Calculated properties

- trigonal Ni-Pd compound NiPd (P-3m1), (10-10) facet, 4.7-Å-thick slab: PBE surface energy γ 1.42 J/m2
- trigonal MoSSe (P3m1): PBE+D3(BJ) lattice parameter along the a axis 3.211 Å, lattice parameter c 24.78 Å [expt.: MoSSe (P3m1): a = 3.25 Å (film, 1 layer, 13 K, STM height profile)]
- hexagonal sodium antimonide (P63/mmc), (0001) facet, 19.1-Å-thick slab: PBE+D3(BJ) electron affinity 2.27 eV [expt.: Na3Sb (hexagonal, P63/mmc): electron affinity 2.5 eV (n-type)]
- InGaAlP3 (Cm), (010) surface, 3.9 Å film: LDA electron affinity 3.92 eV
- orthorhombic lutetium yttrium nitride Lu2YN3 (Immm), (010) facet, 7.2-Å-thick slab: r2SCAN surface energy γ 1.27 J/m2
- MgCd2C3N6 (C2/m), (010) surface, 15.5 Å film: PBEsol calculated smallest valence-to-conduction band gap at the same k-point 2.430 eV
- monoclinic MgZnSi2O6 (C2/c): PBE (remark: doubtful: it includes the strain energy of another functional's geometry) ΔE_f -2.52 eV atom⁻¹
- orthorhombic La-Co compound La2Co3 (Cmce), (110) facet, 6.4-Å-thick slab: r2SCAN near-Fermi-level density of states (DOS, window half-width ≈ 0.2 eV) 0.894 states/eV per atom, spin polarisation of the electronic states near the Fermi level -43.68 %, maximum spin magnetic moment on a single atom 1.663 μB
- orthorhombic cadmium mercury iodide CdHg3I8 (Pmm2): LDA harmonic mean of the directional hole effective masses 0.442 m_e
- Mg2Cd2I5Cl3, 2D sheet: HSE06@PBE calculated energy gap 3.05 eV
- rhombohedral Al2TeSe (R3m), 2D sheet, 1 ML: HSE06 calculated smallest valence-to-conduction band gap at the same k-point 2.755 eV
- trigonal zirconium titanium sulfide ZrTiS4 (P-3m1), neutral interstitial Zr (Zr_{i}), 24-atom supercell at +1% (0001) epitaxial strain: PBE+D3(BJ) (remark: doubtful: the moment doesn't fit the electron count, so bands are partly filled on this k-mesh) total spin moment per cell 0.616 μB, maximum spin magnetic moment on a single atom 0.119 μB
- cubic Mg-Ag-Au compound Mg4AgAu3 (Im-3m): PBEsol bulk modulus K 89 GPa
- orthorhombic molybdenum iron boride MoFe2B4 (Immm): r2SCAN near-Fermi-level density of states (DOS, window half-width ≈ 0.2 eV) 0.398 states/eV per atom, spin polarisation of the electronic states near the Fermi level -45.55 %, maximum spin magnetic moment on a single atom 1.144 μB
- 1T-PtSSe, Cl-on-S substitution (ClS), 25% Cl doping: PBE+D3(BJ) near-Fermi-level density of states (DOS, window half-width ≈ 0.4 eV) 0.323 states/eV per atom
- In3AlGa2N6 (Cm): PBEsol+D3 harmonic mean of the directional hole effective masses 0.210 m_e, E_mix (ref. InGaN2 and InAlN2, both R3m) -0.784 meV per atom